Within HISS, MnHfBr6 (R-3) (on the lattice of MnPtBr6) is found to have a magnetic moment per atom of 0.00 μ_B/atom.
Pb4Ir2Pt2C3N (Fmmm) was studied in DFT (r2SCAN), where its min. optical phonon freq. at Γ (imag. as negative) equals -43.65 1/cm.
rhombohedral ordered Sn2.5Si0.5Pb2 (R3m) was studied in PBEsol+D3(BJ), where its formation energy per atom equals 0.25 eV atom⁻¹.
Within rev-vdW-DF2, Ta3Nb3S4 (Amm2) (remark: doubtful) is found to have a density of states within about 0.4 eV of the Fermi energy of 0.495 states/eV per atom.
hexagonal Ba2Ir (P63mc) was studied in PET-OMat-S (machine-learned potential), where its mean atomic volume equals 43.8 Å³/atom.
Within DFT (PBEsol), Hf3N4 (C2/m) is found to have an energy per atom referenced to the I-43d structure of -16.88 meV per atom.
orthorhombic YScPdAg (Amm2) was studied in DFT (PBEsol), where its min. optical phonon freq. at Γ (imag. as negative) equals 81.18 1/cm.
Within r2SCAN+D3(BJ)-ATM, tetragonal AgCuMgSnTe4 (I-4) (+1% uniaxial strain along [001]) is found to have a mean atomic volume of 31.3 Å³/atom.
Within DFT (r2SCAN), rhombohedral RaSrBr4 (R-3m) (+2% biaxial strain in the (0001) plane) is found to have an out-of-plane strain ε⊥ for the (0001) orientation of -2.337 %.
monoclinic Cs3K3BrCl2I3 (Cm) was studied in DFT-LDA, where its mean atomic volume equals 38.7 Å³/atom.
cubic MoSi (P213) was studied in hybrid DFT (HSE06) (remark: without LO-TO splitting), where its top zone-centre optical mode equals 446 1/cm.
orthorhombic HfTaNbMo3 (Cmm2) (on the lattice of TiTaNbMo3) was studied in DFT (PBEsol), where its electron-phonon coupling strength λ equals 0.626 and its electronic mean free path at T = 300 K equals 7.122 nm.
hexagonal ordered KZnP0.5As0.5 (P-6m2) was studied in DFT (PBEsol) (remark: doubtful: two programs disagree under PBEsol), where its direction-averaged lattice contribution to the thermal conductivity at 300 K equals 3.568 W/m·K, its in-plane (⊥ c) lattice thermal conductivity at 300 K equals 4.830 W/m·K and its mean κ_lat of the monoisotopic crystal at T = 300 K equals 3.647 W/m·K.
tetragonal Y2ScRh3 (P4/mmm) was studied in PET-OMAD-S (machine-learned potential), where its min. optical phonon freq. at Γ (imag. as negative) equals 71.90 1/cm.
Within DFT-LDA, tetragonal lanthanum niobate (-1.5% uniaxial strain along [001]) is found to have a calculated bandgap energy of 4.09 eV. Experimentally, LaNbO4 (C2/c) has an optical gap of 4.35 eV (from a fit that allows for excitons, at an unstated temperature, by diffuse reflectance, on a powder).
tetragonal CaFeC (P4/nmm) was studied in hybrid DFT (HSE06), where its mean atomic volume equals 16.1 Å³/atom.
WAu4 (R-3m) was studied in DFT (PBEsol), where its min. optical phonon freq. at Γ (imag. as negative) equals 31.78 1/cm.
Within DFT (PBEsol), monoclinic TaTi3Si2Ge2 (Pm) is found to have a mean atomic volume of 15.2 Å³/atom.
Within BEEF-vdW, Al4PAs3 (C2/m) is found to have a formation energy per atom of -0.20 eV atom⁻¹.
hexagonal Ba2Ga3Si (P6/mmm) was studied in DFT (r2SCAN), where its crystallographic density Dx equals 5.095 g/cm^3, its average nearest-neighbor distance equals 2.845 Å, its length of lattice vector a equals 8.666 Å, its c equals 5.131 Å, its Si–neighbour distance averaged over the 3 closest atoms equals 2.477 Å and its Ga–neighbour distance averaged over the 3 closest atoms equals 2.510 Å.
Within DFT-LDA, tetragonal CaHfN2 (P4/nmm) is found to have a harmonic mean of the directional hole effective masses of 0.580 m_0.
Cd3Ag3Al2 (P-62m) was studied in hybrid DFT (HSE06) (remark: doubtful: it includes the strain energy of another functional's geometry), where its formation energy per atom equals 0.07 eV atom⁻¹.
Within DFT (PBEsol), cubic RhAsSe (P213) is found to have a mean atomic volume of 17.3 Å³/atom.
trigonal ordered Mg0.5Hg0.5S (P3m1) was studied in DFT (PBEsol), where its K0 equals 59 GPa.